alpha-MnS [Fm-3m], +2.4% biaxial strain in the (001) plane
functional: rev-vdW-DF2
remark: not the ground state
volume: 16.4 Å3/atom
experiment: unstrained MnS (Fm-3m): volume = 17.82 Å³/atom (diffraction)

NbScH2 [Pmmm, no. 47], (100) biaxial strain, ε = +3.6%
functional: PBE
electronic density of states near the Fermi level (within about 0.2 eV): 0.469 states/eV per atom
strain-induced change in total energy: 22.16 meV atom⁻¹
mean in-plane normal stress in the tension-positive convention: 8.261 GPa

fcc Ti
functional: LDA
volume: 16.0 Å3/atom
experiment: Ti (P63/mmc): volume = 17.66 Å³/atom (diffraction)

ordered Ta0.75Nb0.25Co2 [R3m, no. 160], (0001) biaxial strain, ε = +1.5%
functional: PBE
strain perpendicular to the (0001) plane: -1.028 %

ordered MgS0.5Se0.5 [R-3m, no. 166], (11-20) biaxial strain, ε = +2.4%
functional: LDA
minimum optical phonon frequency ω_min at the Γ point (imaginary modes negative): 120.1 cm^-1

MoS [P63/mmc]
functional: PBE
remark: doubtful: it includes the strain energy of another functional's geometry
formation energy: -0.10 eV atom⁻¹

Pb2TiRuO6 [Pmm2], -0.8% biaxial strain in the (001) plane
functional: HSE06
largest single-site spin moment (m_max): 1.101 μB

B2 AlNi [Pm-3m, no. 221]
functional: PBE
lattice parameter along the a axis: 2.894 Å
mass density: 5.871 g/cc
mean nearest-neighbour distance: 2.506 Å
d_min(Ni–first shell): 2.506 Å
longest Ni–neighbour distance in the first coordination sphere: 2.506 Å
experiment: a = 2.881 Å (B2), density = 5.86 g/cm³

MnSe2O6 [P21/c, no. 14]
functional: PBE+U
magnetic moment per atom: 0.33 Bohr magnetons per atom

VNb2TaO10 [P-4, no. 81], (001) biaxial strain, ε = -3.6%
functional: PBEsol
lattice parameter along the a axis: 6.591 Å
unit cell dimension c: 4.141 Å
mass density: 5.333 g/cc
mean nearest-neighbour distance: 1.770 Å
d_min(V–first shell): 1.712 Å
longest V–neighbour distance in the first coordination sphere: 1.712 Å

HfZr2N3 [C2/m]
functional: PBEsol
d_min(Hf–first shell): 2.238 Å
longest Hf–neighbour distance in the first coordination sphere: 2.242 Å

Mg4GeSiO8 [P3m1, no. 156], [0001] axis strained uniaxially by -1.6%
functional: PBEsol
mean transverse normal strain: 0.436 %

Al2BiLaO6 [P4/mmm, no. 123]
functional: r2SCAN
calculated band gap: 3.49 eV

PbSn2Si [R3m, no. 160], keeping the Sn2GeSi lattice
functional: PBEsol
electronic density of states near the Fermi level (within about 0.2 eV): 0.091 states/eV per atom

Ge2V3C3Sn2 [P3m1, no. 156]
functional: MACE-MPA-0 (machine-learned potential)
remark: without LO-TO splitting
highest optical phonon frequency at Γ: 555 cm^-1

Mn4SrBa3F16 [Cm, no. 8]
functional: PBE+U
lattice parameter along the a axis: 19.49 Å
unit-cell parameter b: 4.238 Å
unit cell dimension c: 11.96 Å
lattice angle β of the conventional cell: 127.3 degrees

Ta2LuYO8 [C2, no. 5]
functional: PBEsol
effective mass of electrons: 1.44 m_e

Li3SbO4 [I4/mmm, no. 139], +2.4% (001) biaxial strain, out-of-plane dimension fixed
functional: PBEsol
remark: without LO-TO splitting
highest optical phonon frequency at Γ: 702 cm^-1

CrVCl6, sheet, strained +1.5% along both in-plane axes
functional: PBE
largest single-site spin moment (m_max): 2.668 μB

Fe6PdNi [P4/mmm], -1.5% biaxial strain in the (001) plane
functional: PBEsol
magnetic moment per atom: 2.12 Bohr magnetons per atom

Al2InNiBe2 [Pm, no. 6], at 12 GPa
functional: LAK
calculated band gap: 0.00 eV

Mg3STe2 [I-4m2, no. 119]
functional: MACE-MPA-0 (machine-learned potential)
VRH shear modulus G: 14.77 GPa
isotropic Young's modulus in the Voigt–Reuss–Hill (VRH) scheme: 39.69 GPa
C11: 68.99 GPa
C12: 23.69 GPa
C13: 35.20 GPa
C33: 54.94 GPa

6H-ZnS, -4.5% (0001) biaxial strain, out-of-plane dimension fixed
functional: PBE+D3(BJ)+U
directional harmonic mean hole mass ⟨1/mh*⟩⁻¹: 0.478 m_e
experiment: unstrained ZnS (phase not stated): hole mass = 0.57 m_e (average weighted mass)

ZrHfGe2O8 [P422, no. 89], (001) biaxial strain, ε = +2.4%
functional: r2SCAN
calculated Eg (direct): 3.838 eV

GeSn3S5Se3 [Pm, no. 6]
functional: optB88-vdW
effective mass of electrons: 0.15 m_e

AgTa [Cmmm, no. 65]
functional: AM05
volume: 17.1 Å3/atom

Pb2GeSn [P3m1], at 4 GPa
functional: WC
remark: doubtful
density of states at the Fermi energy: 0.234 states/eV per atom
average vF: 4.863 10⁵ m/s

BiVS4 [P2/m], -1.5% uniaxial strain along [010]
functional: PBE+D3(BJ)
volume: 20.0 Å3/atom

Li2Ag [P6/mmm], on the lattice of Li2Pt
functional: PET-MAD-S 1.6 (machine-learned potential)
minimum optical phonon frequency ω_min at the Γ point (imaginary modes negative): -96.45 cm^-1

Mn12V3Hf [Pmm2, no. 25]
functional: PBE
formation energy: 0.10 eV atom⁻¹

Nb3Hf5 [Pm, no. 6], at 5 GPa
functional: LDA
longest Hf–neighbour distance in the first coordination sphere: 3.105 Å
relative volume variation: -3.491 %

MoP [P-6m2]
functional: vdW-DF-cx
formation energy: -0.72 eV atom⁻¹